Calculated properties

crystal  symmetry  system  method  remark  calculated band gap E_g [eV]  experiment
calcite-type NiCO₃  -  without spin polarization  r2SCAN+rVV10  -  0.00  -
L12 Pt₃Mn  -  FM  r2SCAN+rVV10  -  0.00  -
Cd2PI  R3m  -1.5% biaxial strain in the (0001) plane  PBE+D3  -  0.00  -
NbTi3Si2Ge2  Pmmm  +0.75% uniaxial strain along [010]  PBEsol  -  0.00  -
InGaPSb  Pmm2  -  rSCAN  doubtful: so small a gap may close between the k-points  0.03  -
β-Si₃N₄  #176  P = 8 GPa  HSE06@PBE  -  5.83  Si3N4 (amorphous) at ambient pressure: band gap 5.0 eV (approximate value)
Sr₄AuInN₂  #38  +1.2% uniaxial deformation along [100]  PBEsol  -  0.00  -
Hf₅S₆Se₄  #8  (001) in-plane biaxial strain of -2%  r2SCAN  -  0.57  unstrained HfS1.2Se0.8 (alloy, CdI2-type layered hexagonal, P-3m1): band gap 1.66 eV (300 K, optical absorption)
NaLi₂CuO₂  #107  (001) in-plane biaxial strain of +1.5%  TASK  -  3.40  -
HfSnO4  P21212  -  r2SCAN  -  3.81  -
K₄Ag₂AsBi  #38  -  HSE06@PBE  -  1.62  -
Cs2NaAlCl6  Fm-3m  -  PBE  -  3.98  -
Al₂S₃  #9  in the Ga₂S₃ lattice  HSE06@PBE  -  4.00  unstrained Al2S3 (wurtzite): band gap 4.1 eV (298 K)
2H-SiC  -  starting prototype: wurtzite  WC  -  2.19  band gap 3.2 eV (2H)
CsPbIBr2  P4/mmm  -  HSE06  -  1.99  -
Ga₄P₃Sb  #38  +1.5% uniaxial deformation along [100]  PBEsol  -  0.15  -